Calculated properties

Calculations on Cd<sub>2</sub>Cs<sub>2</sub>Br<sub>3</sub>F<sub>3</sub> (R-3m) with GGA-PBEsol yield a lowest optical phonon at the zone centre (negative if imaginary) of -44.11 cm⁻¹. Calculations on PtScMgSi (P6<sub>3</sub>mc) (-1.5% strain applied along the [1-100] axis) with GGA-PBEsol yield a mean transverse strain of 0.476 %. With r2SCAN+D4, we obtain for demicheleite-(Br) (BiSBr) (Pnma) (-1% biaxial strain in the (010) plane) a mean electron mass of 0.42 electron masses. Calculations on ordered InGa0.5Al0.5O3 (Cm, No. 8) (-3.6% biaxial strain in the (100) plane, other dimensions held) with r2SCAN meta-GGA yield a mean electron mass of 0.28 electron masses. Experimentally, SiZrO4 (I41/amd) has a volume of 10.88 Å³/atom (diffraction). With PET-OMat-S (machine-learned potential), we obtain for SiZrO<sub>4</sub> (I-4m2) a volume of 11.7 Å³ per atom. With SevenNet-0 (machine-learned potential), we obtain for SnGeSi<sub>2</sub>O<sub>8</sub> (C2) an energy of formation of -2.16 eV per atom. Calculations on Co<sub>6</sub>WNb (P-6m2) (FM) with DFT-LDA (remark: doubtful: the smearing may have much effect on the result) yield a density of states within about 0.2 eV of the Fermi level of 1.046 states/eV per atom and a largest spin moment on one atom of 0.002 μB. Calculations on BiGaNi<sub>2</sub> (Pmn2<sub>1</sub>) with PW91 yield a calculated band gap of 0.00 eV. Calculations on ordered Si<sub>0.5</sub>Sn<sub>0.5</sub> (P3m1) with r2SCAN meta-GGA (remark: doubtful: it includes the strain energy of another functional's geometry) yield an energy of formation of 0.18 eV per atom. Calculations on InPd<sub>2</sub>Ni (F-43m) (2 GPa) with GGA-PBEsol yield a calculated band gap of 0.00 eV. With HSE06 hybrid DFT, we obtain for ordered Ge<sub>0.5</sub>Si<sub>0.5</sub>O<sub>2</sub> (P2) a calculated band gap of 6.08 eV. Calculations on Ga<sub>4</sub>PAsSb<sub>2</sub> (P3m1) with PET-MAD-S 1.6 (machine-learned potential) yield an elastic constant C44 of 29.97 GPa, a Poisson's ratio (Hill average) of 0.246, a Vickers hardness (empirical estimate) of 5.377 GPa, a longitudinal speed of sound in a polycrystal of 4.514 km/s, a transverse speed of sound in a polycrystal of 2.620 km/s and an elastic Debye temperature of 295.5 K. Calculations on SnInNi<sub>2</sub> (Fm-3m) (+2% equibiaxial strain in (001), other strain components zero) with GGA-PBE yield a density of states within about 0.2 eV of the Fermi level of 0.368 states/eV per atom, a mean Fermi velocity of 7.203 10⁵ m/s, an energy relative to the unstrained cell of 7.508 meV/atom and a mean in-plane stress, positive in tension of 4.332 GPa. Calculations on NiPd (R-3m) (+1.5% equibiaxial strain in (0001), other strain components zero) with GGA-PBEsol yield a net moment of 0.50 μB per atom. Calculations on Sn<sub>2</sub>Ge<sub>2</sub>SeTe<sub>3</sub> (Pm) (-1.5% strain applied along the [100] axis) with rev-vdW-DF2 (remark: doubtful: the gap is so narrow that the bands may be crossed or inverted) yield a calculated smallest direct gap of 0.351 eV. Calculations on Ge<sub>2</sub>Si (Imma) ([001]–[100] shear strain: +2.25%) with GFN1-xTB (tight binding) yield an energy relative to the unstrained cell of 1.690 meV/atom and a shear stress of 1.026 GPa.